Computed values

rhombohedral MnGa in R-3m, no. 166, Pb at the Ga position (Pb(Ga)) (site 2 of 3), 1 in 13 by r2SCAN meta-GGA => lattice parameter a 12.86 Å, length of lattice vector c 8.033 Å, average nearest-neighbor distance at the 13-coordinate dopant site 2.956 Å, change in cell volume per atom 3.980 %
orthorhombic LaTaO4, Nb at the Ta position (Nb(Ta)), 1 in 4 by PBE0-1/3 => theoretical width of the largest electronic gap close to E_F 6.378 eV, theoretical HOMO-LUMO energy gap ΔE_HL 6.378 eV
(110) monoclinic MnCo4Pd surface in P2/m, no. 10, 4.4 Å film by SevenNet-l3i5 (machine-learned potential) => γ_surf 1.62 J/m2
orthorhombic BaSi2, Se at the Si position (Se(Si)) (site 3 of 3), 1 in 16 by HSE06 hybrid DFT => theoretical width of the largest electronic gap close to E_F 0.946 eV, theoretical HOMO-LUMO energy gap ΔE_HL 0.946 eV [expt.: undoped BaSi2 (Pnma): band gap = 1.24 eV (diffuse reflectance)]
orthorhombic HfMo11Ge4 in Immm, no. 71, close pair by PET-OMAD-S (machine-learned potential) => energy of the pair relative to the two isolated defects 0.269 eV
tetragonal RbCl2 in I4/mmm, no. 139 by DFT-LDA => theoretical width of the largest electronic gap close to E_F 2.418 eV, theoretical HOMO-LUMO energy gap ΔE_HL 2.418 eV
monoclinic Hf4Se5Te3 in Pm, no. 6, isolated sheet, 2 layers by r2SCAN+rVV10 => EA 5.01 eV
orthorhombic CsRb3Pt2Bi4 in Amm2, no. 38 by r2SCAN meta-GGA => average electron effective mass 0.21 m_0